| compound | space group | system | method | result | measured |
|---|---|---|---|---|---|
| tetragonal TaTe₄ | P4/mcc | point defect W_Ta, 1-in-8 replacement | r2SCAN | length of lattice vector a 6.625 angstrom; unit-cell edge length c 6.916 angstrom; avg. dopant–NN distance (8 neighbors) 2.853 angstrom; relative change in volume per atom -0.182 % | - |
| double perovskite Sr₂CaMoO₆ | - | vanadium on the molybdenum site, 1-in-4 replacement | r2SCAN | length of lattice vector a 5.732 angstrom; b lattice parameter 5.860 angstrom; unit-cell edge length c 9.953 angstrom; avg. dopant–NN distance (6 neighbors) 1.879 angstrom; relative change in volume per atom -0.743 % | - |
| orthorhombic Ga₃AlP₂As₂ | Amm2 | - | r2SCAN | length of lattice vector a 3.936 angstrom; b lattice parameter 7.866 angstrom; unit-cell edge length c 11.12 angstrom | - |
| tetragonal Pd₄Ag₅ | I4/mmm | - | r2SCAN | length of lattice vector a 8.500 angstrom; unit-cell edge length c 4.020 angstrom | - |
| hexagonal Mo₂STe₃ | P-6m2 | point defect Fe_Mo (site 1 of 3), 1-in-12 replacement | r²SCAN+rVV10 | length of lattice vector a 3.470 angstrom; unit-cell edge length c 27.37 angstrom; avg. dopant–NN distance (6 neighbors) 2.551 angstrom; relative change in volume per atom 1.115 % | - |
| triclinic Mg₄Pd₅Au₄ | P-1 | point defect In_Pd (next to 3 Au, 5 Mg and 4 Pd), 1-in-10 replacement | r2SCAN | length of lattice vector a 4.090 angstrom; b lattice parameter 7.546 angstrom; unit-cell edge length c 7.489 angstrom; avg. dopant–NN distance (12 neighbors) 2.886 angstrom; relative change in volume per atom 1.854 % | - |
| tetragonal RuAl₂ | I4/mmm | - | r2SCAN | length of lattice vector a 3.123 angstrom; unit-cell edge length c 8.433 angstrom; density 6.262 g/cc; average nearest-neighbor distance ⟨d_NN⟩ 2.584 angstrom; shortest interatomic distance 2.584 angstrom | RuAl2 (Fddd): density 6.206 g/cm³ (X-ray) |
| monoclinic UPd₂S₄ | C2/c | - | PBEsol | length of lattice vector a 9.366 angstrom; b lattice parameter 11.74 angstrom; unit-cell edge length c 6.619 angstrom | - |
| NiAs-type AlAs | P6₃/mmc | point defect Cu_Al, x_Cu = 5.56% | r2SCAN | length of lattice vector a 3.757 angstrom; unit-cell edge length c 5.888 angstrom; avg. dopant–NN distance (6 neighbors) 2.617 angstrom; relative change in volume per atom -0.448 % | - |
| monoclinic Sn₂Ge₉Si | Cm | point defect Pb_Sn (next to 4 Ge), 1-in-4 replacement | r2SCAN | length of lattice vector a 21.43 angstrom; b lattice parameter 4.113 angstrom; unit-cell edge length c 7.149 angstrom; avg. dopant–NN distance (4 neighbors) 2.644 angstrom; relative change in volume per atom 0.833 % | - |
| NiAs-type SnCu | P63/mmc | Mo substituting for Sn, 1 in 16 | r2SCAN | length of lattice vector a 4.128 angstrom; unit-cell edge length c 4.993 angstrom; avg. dopant–NN distance (6 neighbors) 2.695 angstrom; relative change in volume per atom -0.924 % | - |
| monoclinic ZrSbSe | C2/m | - | r2SCAN | length of lattice vector a 6.822 angstrom; b lattice parameter 13.11 angstrom; unit-cell edge length c 3.822 angstrom | - |
| Nb2MnRu3 | P4/mmm | - | PBEsol | length of lattice vector a 3.133 angstrom; unit-cell edge length c 9.029 angstrom; density 10.19 g/cc; average nearest-neighbor distance ⟨d_NN⟩ 2.661 angstrom; mean interatomic distance between niobium and its 14 nearest neighbouring atoms 2.872 angstrom | - |
| orthorhombic BaSi2 | Pnma | - | HSE06 | length of lattice vector a 8.998 angstrom; b lattice parameter 6.729 angstrom; unit-cell edge length c 11.55 angstrom | a = 8.92, b = 6.75, c = 11.57 Å (diffraction, on the paper's own axes) |
| CuAl2-type FeGe₂ | - | point defect Ru_Fe, 1-in-8 replacement | r2SCAN | length of lattice vector a 5.934 angstrom; unit-cell edge length c 4.962 angstrom; avg. dopant–NN distance (10 neighbors) 2.581 angstrom; relative change in volume per atom 1.433 % | - |
| monoclinic Mg₆RhAg | C2/m | - | r2SCAN | length of lattice vector a 6.474 angstrom; b lattice parameter 6.508 angstrom; unit-cell edge length c 7.968 angstrom | - |
| In3Te4 | R-3m | Sn substituting for In (site 1 of 2), 1 in 12 | r²SCAN+D3(BJ) | length of lattice vector a 4.287 angstrom; avg. dopant–NN distance (6 neighbors) 3.063 angstrom; relative change in volume per atom 0.562 % | - |
| δ-FeAl₃Si₂ | Pbcn | point defect As_Si, 1-in-8 replacement | r2SCAN | length of lattice vector a 6.038 angstrom; b lattice parameter 6.030 angstrom; unit-cell edge length c 9.463 angstrom; avg. dopant–NN distance (9 neighbors) 2.672 angstrom; relative change in volume per atom 0.955 % | - |
| tetragonal CrHfCN | P4/mmm | point defect Si_C, 1-in-8 replacement | PBEsol | length of lattice vector a 3.192 angstrom; unit-cell edge length c 4.294 angstrom; avg. dopant–NN distance (6 neighbors) 2.364 angstrom; relative change in volume per atom 3.731 % | - |
| monoclinic K₂MgZrS₄ | P2/m | - | r2SCAN | length of lattice vector a 6.642 angstrom; b lattice parameter 3.835 angstrom; unit-cell edge length c 7.585 angstrom; density 2.896 g/cc; average nearest-neighbor distance ⟨d_NN⟩ 2.722 angstrom; β (conventional cell) 107.1 deg | - |
| hexagonal Ca₅Ir₃O₁₂ | P-62m | - | r2SCAN | length of lattice vector a 9.368 angstrom; unit-cell edge length c 3.197 angstrom | a = 9.427, c = 3.195 Å (powder XRD) |
| monoclinic AsSe₂ | C2/m | - | HSE06+D3 | length of lattice vector a 15.51 angstrom; b lattice parameter 3.833 angstrom; unit-cell edge length c 12.27 angstrom; density 5.139 g/cc; average nearest-neighbor distance ⟨d_NN⟩ 2.367 angstrom; β (conventional cell) 124.4 deg | - |
| Ni4GeSi3 | Cmc21 | Al substituting for Si (next to 6 Ni and 2 Si), 16.7% Al | r2SCAN | length of lattice vector a 6.816 angstrom; b lattice parameter 11.27 angstrom; unit-cell edge length c 5.143 angstrom; avg. dopant–NN distance (8 neighbors) 2.502 angstrom; relative change in volume per atom 0.818 % | - |
| orthorhombic Cd₂Zn₂S₃Se | Fmm2 | - | HSE06 | length of lattice vector a 8.027 angstrom; b lattice parameter 8.078 angstrom; unit-cell edge length c 11.54 angstrom | - |
| InGaSSe | C2/m | As substituting for S, 1 in 6 | r²SCAN+D3(BJ) | length of lattice vector a 10.66 angstrom; b lattice parameter 3.893 angstrom; unit-cell edge length c 10.03 angstrom; avg. dopant–NN distance (3 neighbors) 2.482 angstrom; relative change in volume per atom 0.648 % | - |
| monoclinic Ba₂ZnNAs | P2₁/m | - | r2SCAN | length of lattice vector a 7.156 angstrom; b lattice parameter 4.189 angstrom; unit-cell edge length c 9.194 angstrom | - |
| orthorhombic Sn₄SeTe₃ | Cmmm | point defect P_Se, 1-in-4 replacement | r2SCAN | length of lattice vector a 8.876 angstrom; b lattice parameter 12.52 angstrom; unit-cell edge length c 4.397 angstrom; avg. dopant–NN distance (6 neighbors) 2.884 angstrom; relative change in volume per atom -1.407 % | - |
| monoclinic Cs₂HfF₄Cl₂ | C2/m | - | HSE06 | length of lattice vector a 13.26 angstrom; b lattice parameter 6.550 angstrom; unit-cell edge length c 5.538 angstrom | - |
| M'-type GdTaO₄ | - | point defect Te_Ta, 1-in-4 replacement | PBEsol | length of lattice vector a 5.166 angstrom; b lattice parameter 5.483 angstrom; unit-cell edge length c 5.383 angstrom; avg. dopant–NN distance (6 neighbors) 2.088 angstrom; relative change in volume per atom 1.198 % | - |
| rhombohedral Ta₃WO₆ | R3 | point defect Ti_Ta (site 3 of 3), 1-in-12 replacement | r2SCAN | length of lattice vector a 4.855 angstrom; unit-cell edge length c 16.56 angstrom; avg. dopant–NN distance (6 neighbors) 2.045 angstrom; relative change in volume per atom 0.123 % | - |
| hexagonal RbBrCl₂ | P6₃/mmc | point defect Se_Br, 1-in-8 replacement | r2SCAN | length of lattice vector a 5.341 angstrom; unit-cell edge length c 14.57 angstrom; avg. dopant–NN distance (2 neighbors) 2.410 angstrom; relative change in volume per atom -0.086 % | - |
| orthorhombic LiMnO₂ | Fddd | point defect Zn_Li, 1-in-8 replacement | HSE06 | length of lattice vector a 8.064 angstrom; b lattice parameter 8.081 angstrom; unit-cell edge length c 9.219 angstrom; avg. dopant–NN distance (6 neighbors) 2.133 angstrom; relative change in volume per atom 1.987 % | - |